First-principles data

According to DFT (PBEsol), Ba2FeNbO6 [P4/mmm] has a cell parameter a of 3.994 Å, a lattice constant c of 8.261 Å, a density ρ of 6.546 g cm⁻³, a ⟨dNN⟩ of 2.138 Å, a shortest Nb–neighbor distance in the first coordination shell of 1.961 Å and a d_max from Nb to its first coordination shell of 1.997 Å.
According to PET-OMat-S (machine-learned potential), MnFe2Co9 [P4/mmm, #123] has a minimum optical phonon frequency ω_min at the Γ point (imaginary modes negative) of 108.4 cm-1.
According to DFT (PBEsol), MgZn5O6 [P-4m2, #115] has a calculated Eg of 0.87 eV.
At the DFT (PBE) level, Ni2AgSn [Fm-3m, #225] ((111)-plane biaxial strain: +2.4%, cell clamped out of plane) shows a Fermi-level density of states of 0.627 states/eV per atom, an avg. Fermi velocity vF of 5.749 10⁵ m/s, an energy relative to the unstrained structure of 14.96 meV atom⁻¹ and an average in-plane normal stress (+ tensile, − compressive) of 6.417 GPa.
According to PET-OMat-S (machine-learned potential), cubic spinel cadmium indate has a volume of 14.5 A^3/atom. In experiments on CdIn2O4 (Fd-3m), the volume is 13.75 Å³/atom (diffraction).
According to PBEsol+SOC, WPtSe4 [Pmn2_1, #31] has a N(E) within ~0.4 eV of EF of 0.548 states/eV per atom.
According to DFT (PBEsol), KCuMnN2 [P-4m2] has a volume of 15.1 A^3/atom.
At the rSCAN level, In2GaAlAs4 [Pmm2] shows a calculated minimum direct band gap of 0.751 eV.
At the DFT (PBE) level, ScCoGa5 [P4/mmm, #123] shows a volume of 16.3 A^3/atom.
According to rSCAN, TiGeSi2O8 [Immm, #71] has a volume of 8.8 A^3/atom.
At the DFT (PBE) level, matlockite-type SrFCl shows an electron band mass of 0.39 mₑ.
According to SevenNet-l3i5 (machine-learned potential), TaTi3Si4 [Pmmm, #47] has a ΔEf of -0.45 eV atom⁻¹.
According to DFT (PBE), ordered Hf0.5Zr0.5S1.5Se0.5 [P3m1, #156] has a reciprocal of the direction-averaged inverse hole effective mass of 0.293 mₑ.
According to PET-OMAD-S (machine-learned potential), gamma-germanium nitride [Fd-3m, #227] (uniaxial ε_[110] = +2%, ε⊥ = 0) has an energy relative to the unstrained structure of 5.620 meV atom⁻¹ and a stress along the uniaxial loading direction (positive for tension) of 9.018 GPa.
According to mBJ, ordered Zr0.25Hf0.75O2 [Cm, #8] has a calculated Eg of 5.54 eV.
At the DFT (PBE) level, In3GaP4 [I-43m] shows a calculated Eg of 0.00 eV. When In0.75Ga0.25P (P63mc) is measured, the band gap is 1.6 eV (nanostructure, 10 K, photoluminescence assigned to band-to-band emission).